Q: What does DFT (r2SCAN) give for Ti substituting for Ge in Heusler FeCo2Ge (Fm-3m) (1 in 8)?
A: The lattice parameter along the a axis is 5.721 angstrom, the average distance from the impurity site to the 8 nearest atoms is 2.482 angstrom and the per-atom volume change ΔV/V_0 is 0.919 %.

Task: estimate the DFT (r2SCAN) result for Tl replacing Al (Tl_Al) (site 2 of 4) in rhombohedral Al₈MgSr₃ (R3m, No. 160) (sublattice concentration 1/32).
Answer: lattice parameter along the a axis 5.741 angstrom, lattice parameter c 28.38 angstrom, average distance from the impurity site to the 6 nearest atoms 3.040 angstrom and per-atom volume change ΔV/V_0 0.962 %

Q: What does DFT (r2SCAN) give for Si replacing Al (Si_Al) (site 1 of 2) in triclinic Al₃Ru₅Ta₂ (P1̄, No. 2) (sublattice concentration 1/9)?
A: The lattice parameter along the a axis is 4.318 angstrom, the lattice constant b is 5.279 angstrom, the lattice parameter c is 6.833 angstrom, the average distance from the impurity site to the 8 nearest atoms is 2.601 angstrom and the per-atom volume change ΔV/V_0 is -0.469 %.

Q: What does DFT (r2SCAN) give for Pd replacing Au (Pd_Au) (10-fold site) in tetragonal SnCu₂Au₂ (I4mm, No. 107) (sublattice concentration 1/10)?
A: The lattice parameter along the a axis is 3.381 angstrom, the lattice parameter c is 14.26 angstrom, the average distance from the impurity site to the 10 nearest atoms is 2.707 angstrom and the per-atom volume change ΔV/V_0 is -0.939 %.

Q: What does hybrid DFT (HSE06) give for monoclinic Ta₄Sr₈PN₁₁ (C2, No. 5)?
A: The lattice parameter along the a axis is 6.248 angstrom, the lattice constant b is 11.25 angstrom and the lattice parameter c is 12.87 angstrom.

Q: What does DFT (r2SCAN) give for triclinic Pb₄AsI₅ (P1̄, No. 2)?
A: The lattice parameter along the a axis is 4.533 angstrom, the lattice constant b is 9.103 angstrom and the lattice parameter c is 10.29 angstrom.

Q: What does DFT (r2SCAN) give for Bi replacing Sn (Bi_Sn) (site 2 of 2) in tetragonal Sn₃Si₅ (I4̄2m, No. 121) (sublattice concentration 1/15)?
A: The lattice parameter along the a axis is 5.893 angstrom, the lattice parameter c is 11.71 angstrom, the average distance from the impurity site to the 4 nearest atoms is 2.752 angstrom and the per-atom volume change ΔV/V_0 is 0.891 %.

Task: estimate the hybrid DFT (HSE06) result for monoclinic Mg₈Si₈SeO₂₃ (Pm, No. 6).
Answer: lattice parameter along the a axis 6.870 angstrom, lattice constant b 7.242 angstrom and lattice parameter c 6.913 angstrom

Q: What does hybrid DFT (HSE06) give for Se replacing N (Se_N) in trigonal Cd₂RuC₆N₆ (P3̄1m, No. 162) (sublattice concentration 1/18)?
A: The lattice parameter along the a axis is 6.527 angstrom, the lattice parameter c is 6.584 angstrom, the average nearest-neighbor distance at the doped site is 1.718 angstrom and the per-atom volume change ΔV/V_0 is 3.635 %.

Q: What does DFT-PBEsol give for NbCrMo4 (P2/m)?
A: The lattice parameter along the a axis is 4.395 angstrom, the lattice constant b is 4.392 angstrom, the lattice parameter c is 5.152 angstrom, the calculated density is 9.756 g/cm^3, the mean nearest-neighbor separation is 2.689 angstrom and the average distance from Nb to its 8 nearest neighbors is 2.690 angstrom.

Task: estimate the DFT (r2SCAN) result for monoclinic GaNi₄Sr₂Ge (P2₁/m, No. 11).
Answer: lattice parameter along the a axis 5.684 angstrom, lattice constant b 6.595 angstrom, lattice parameter c 8.174 angstrom, calculated density 5.987 g/cm^3, mean nearest-neighbor separation 2.529 angstrom and β angle of the conventional unit cell 90.03 °

Task: estimate the DFT (r2SCAN) result for Ir replacing Rh (Ir_Rh) in orthorhombic RhZrMg (Pnma, No. 62) (sublattice concentration 1/8).
Answer: lattice parameter along the a axis 5.619 angstrom, lattice constant b 4.728 angstrom, lattice parameter c 8.204 angstrom, average distance from the impurity site to the 8 nearest atoms 2.811 angstrom and per-atom volume change ΔV/V_0 -0.018 %

Q: What does DFT (r2SCAN) give for Mn replacing Cu (Mn_Cu) in monoclinic CdCu₂GeS₃Te (Cm, No. 8) (sublattice concentration 1/8)?
A: The lattice parameter along the a axis is 8.052 angstrom, the lattice constant b is 8.057 angstrom, the lattice parameter c is 6.733 angstrom, the average distance from the impurity site to the 4 nearest atoms is 2.476 angstrom and the per-atom volume change ΔV/V_0 is 2.035 %.

Q: What does r2SCAN+rVV10 give for Ag replacing Pb (Ag_Pb) in hexagonal ZnPbSe₂ (P6₃mc, No. 186) (sublattice concentration 1/8)?
A: The lattice parameter along the a axis is 4.033 angstrom, the lattice parameter c is 15.22 angstrom, the average distance from the impurity site to the 3 nearest atoms is 2.515 angstrom and the per-atom volume change ΔV/V_0 is -0.616 %.

Task: estimate the DFT (r2SCAN) result for Ag replacing Hg (Ag_Hg) (site 2 of 2) in trigonal ZnHgMgS₃ (P3m1, No. 156) (sublattice concentration 1/6).
Answer: lattice parameter along the a axis 3.968 angstrom, lattice parameter c 19.77 angstrom, average distance from the impurity site to the 4 nearest atoms 2.486 angstrom and per-atom volume change ΔV/V_0 -0.801 %

Q: What does hybrid DFT (HSE06) give for Sc2PSbO8 (Cmmm)?
A: The lattice parameter along the a axis is 6.398 angstrom, the lattice constant b is 6.689 angstrom, the lattice parameter c is 5.943 angstrom, the calculated density is 4.839 g/cm^3, the mean nearest-neighbor separation is 1.825 angstrom and the average distance from Sb to its 6 nearest neighbors is 1.998 angstrom.

Task: estimate the DFT (r2SCAN) result for Sb replacing Mg (Sb_Mg) in trigonal Zn₅MgSeTe₅ (P3m1, No. 156) (sublattice concentration 1/4).
Answer: lattice parameter along the a axis 4.325 angstrom, lattice parameter c 21.25 angstrom, average distance from the impurity site to the 4 nearest atoms 2.930 angstrom and per-atom volume change ΔV/V_0 1.516 %

Q: What does DFT (r2SCAN) give for Rh2Pt9Au (P4/mmm)?
A: The lattice parameter along the a axis is 3.937 angstrom and the lattice parameter c is 11.80 angstrom.

Q: What does DFT (r2SCAN) give for orthorhombic Al₃Cu₂NiZrSc₂ (Amm2, No. 38)?
A: The lattice parameter along the a axis is 3.554 angstrom, the lattice constant b is 11.99 angstrom, the lattice parameter c is 6.864 angstrom, the calculated density is 5.087 g/cm^3, the mean nearest-neighbor separation is 2.590 angstrom and the average distance from Al to its 12 nearest neighbors is 2.845 angstrom.

Q: What does DFT-PBEsol give for rhombohedral HoKS₂ (R3̄m, No. 166) (remark: not the ground state)?
A: The lattice parameter along the a axis is 3.989 angstrom, the lattice parameter c is 21.65 angstrom, the calculated density is 4.478 g/cm^3, the mean nearest-neighbor separation is 2.831 angstrom and the min. internuclear distance is 2.722 angstrom.
In the lab, HoKS2 (R-3m) shows a = 4.01 Å (single crystal, single-crystal X-ray diffraction).

Task: estimate the rVV10 result for monoclinic Sn₃GeSe₄ (Pm, No. 6).
Answer: lattice parameter along the a axis 4.579 angstrom, lattice constant b 4.166 angstrom and lattice parameter c 11.68 angstrom

Task: estimate the DFT (r2SCAN) result for trigonal Al₄CuAg (P3m1, No. 156).
Answer: lattice parameter along the a axis 2.824 angstrom, lattice parameter c 13.36 angstrom, calculated density 5.029 g/cm^3, mean nearest-neighbor separation 2.707 angstrom and min. internuclear distance 2.531 angstrom

Task: estimate the DFT (r2SCAN) result for rhombohedral Ti₄SrO₈ (R3̄m, No. 166).
Answer: lattice parameter along the a axis 5.895 angstrom and lattice parameter c 18.03 angstrom

Task: estimate the DFT (r2SCAN) result for tetragonal RbCsTe (P4/nmm, No. 129).
Answer: lattice parameter along the a axis 6.186 angstrom and lattice parameter c 8.767 angstrom

Task: estimate the DFT (r2SCAN) result for Ge replacing In (Ge_In) (next to 12 Cu, 1 In and 3 Mg) in monoclinic In₃Cu₈Mg (Cm, No. 8) (sublattice concentration 1/9).
Answer: lattice parameter along the a axis 8.565 angstrom, lattice constant b 4.944 angstrom, lattice parameter c 8.603 angstrom, average distance from the impurity site to the 16 nearest atoms 2.915 angstrom and per-atom volume change ΔV/V_0 -0.704 %

Q: What does DFT (r2SCAN) give for N substituting for As (site 2 of 2) in In4P2AsSb (Amm2) (1 in 4)?
A: The lattice parameter along the a axis is 4.278 angstrom, the lattice constant b is 8.578 angstrom, the lattice parameter c is 24.02 angstrom, the average distance from the impurity site to the 4 nearest atoms is 2.252 angstrom and the per-atom volume change ΔV/V_0 is -3.684 %.

Task: estimate the DFT (r2SCAN) result for Zr replacing Ta (Zr_Ta) (4-fold site) in orthorhombic Ta₅B₂Ge (Fmmm, No. 69) (sublattice concentration 1/20).
Answer: lattice parameter along the a axis 8.867 angstrom, lattice constant b 8.868 angstrom, lattice parameter c 11.62 angstrom, average distance from the impurity site to the 4 nearest atoms 2.535 angstrom and per-atom volume change ΔV/V_0 0.799 %

Q: What does DFT (r2SCAN) give for In substituting for Sn (6-fold site) in Pt2AuSn4 (R-3m) (1 in 16)?
A: The lattice parameter along the a axis is 4.386 angstrom, the lattice parameter c is 27.71 angstrom, the average distance from the impurity site to the 6 nearest atoms is 2.893 angstrom and the per-atom volume change ΔV/V_0 is -0.292 %.

Task: estimate the DFT (r2SCAN) result for rhombohedral NiSc₇Br₁₂ (R3̄, No. 148).
Answer: lattice parameter along the a axis 13.93 angstrom and lattice parameter c 9.518 angstrom

Task: estimate the DFT (r2SCAN) result for Br replacing Te (Br_Te) (site 2 of 3) in a sheet of dibismuth tritelluride (sublattice concentration 1/18).
Answer: lattice parameter along the a axis 4.443 angstrom, lattice constant b 11.05 angstrom, thickness between the outermost atoms 6.473 angstrom, average distance from the impurity site to the 3 nearest atoms 3.129 angstrom and relative change in area per atom 1.331 %

Q: What does DFT (r2SCAN) give for ZrCo6Ge6 (Immm)?
A: The lattice parameter along the a axis is 5.035 angstrom, the lattice constant b is 7.674 angstrom and the lattice parameter c is 8.685 angstrom.

Q: What does r2SCAN+rVV10 give for Sb substituting for Te (site 3 of 4) in NbMo2Se2Te4 (P3m1) (1 in 16)?
A: The lattice parameter along the a axis is 3.506 angstrom, the lattice parameter c is 21.17 angstrom, the average distance from the impurity site to the 3 nearest atoms is 2.766 angstrom and the per-atom volume change ΔV/V_0 is -0.528 %.